Simulation summary

## TiO (P-62m)
mBEEF results
density of states within about 0.2 eV of the Fermi level: 0.115 states/eV per atom

## monoclinic TiSc2C2 (No. 12)
PBEsol results
density of states within about 0.2 eV of the Fermi level: 0.454 states/eV per atom

## rhombohedral MoNbS2Se2 (No. 160), at 3 GPa
mBEEF results
density of states within about 0.2 eV of the Fermi level: 0.457 states/eV per atom

## monoclinic In4Ag5Ni (No. 12)
HSE06 results
density of states within about 0.2 eV of the Fermi level: 0.356 states/eV per atom

## rhombohedral RuW4Nb2Ta (No. 166)
PBEsol results
density of states within about 0.2 eV of the Fermi level: 0.602 states/eV per atom
shear modulus (Hill average): 116.1 GPa
Young's modulus (Hill average): 304.6 GPa
elastic constant C11: 416.6 GPa
elastic constant C12: 189.6 GPa
elastic constant C13: 196.9 GPa

## monoclinic Fe2Zr2Ta3 (No. 12), -2.4% biaxial strain in the (001) plane
vdW-DF2 results
density of states within about 0.2 eV of the Fermi level: 0.810 states/eV per atom

## orthorhombic AuTa (No. 67)
OFR2 results
density of states within about 0.2 eV of the Fermi level: 0.690 states/eV per atom
mean Fermi velocity: 4.879 10⁵ m/s

## rhombohedral AgCoW2Nb4 (No. 166)
HSE06 results
density of states within about 0.2 eV of the Fermi level: 0.498 states/eV per atom
spin polarisation near the Fermi level: 14.42 %
largest spin moment on one atom: 1.950 μB

## cubic Ir3W (No. 221)
LDA results
density of states within about 0.2 eV of the Fermi level: 0.680 states/eV per atom
mean Fermi velocity: 4.777 10⁵ m/s

## 1T''-VTe2 (No. 12), +1.8% shear strain between [100] and [010]
rev-vdW-DF2 results
density of states within about 0.2 eV of the Fermi level: 0.574 states/eV per atom
energy relative to the unstrained cell: 0.864 meV/atom
shear stress: 0.633 GPa

## rhombohedral AgKCl3 (No. 167), +0.8% biaxial strain in the (0001) plane
PBEsol results
density of states within about 0.2 eV of the Fermi level: 0.258 states/eV per atom
energy relative to the unstrained cell: 0.430 meV/atom
mean in-plane stress, positive in tension: 0.383 GPa

## 6R-TaSe2 (R3m), +1% biaxial strain in the (0001) plane
LDA results
density of states within about 0.2 eV of the Fermi level: 0.650 states/eV per atom

## monoclinic Pd4CoFe3 (No. 12)
PBEsol results
density of states within about 0.2 eV of the Fermi level: 0.728 states/eV per atom
spin polarisation near the Fermi level: -60.60 %
largest spin moment on one atom: 2.930 μB

## rocksalt PuSb, +2.25% biaxial strain in the (001) plane, other dimensions held
HSE06 results
density of states within about 0.2 eV of the Fermi level: 0.162 states/eV per atom
spin polarisation near the Fermi level: 60.62 %
largest spin moment on one atom: 4.835 μB
experiment: unstrained PuSb (Fm-3m): ordered moment 0.75 μB (single crystal, for Pu, neutron diffraction)

## Ag5Pd3Al (Imm2), -2.4% biaxial strain in the (010) plane
optB88-vdW results
density of states within about 0.2 eV of the Fermi level: 0.270 states/eV per atom

## TiNb3B4 (Pmm2)
vdW-DF3-opt1 results
density of states within about 0.2 eV of the Fermi level: 0.283 states/eV per atom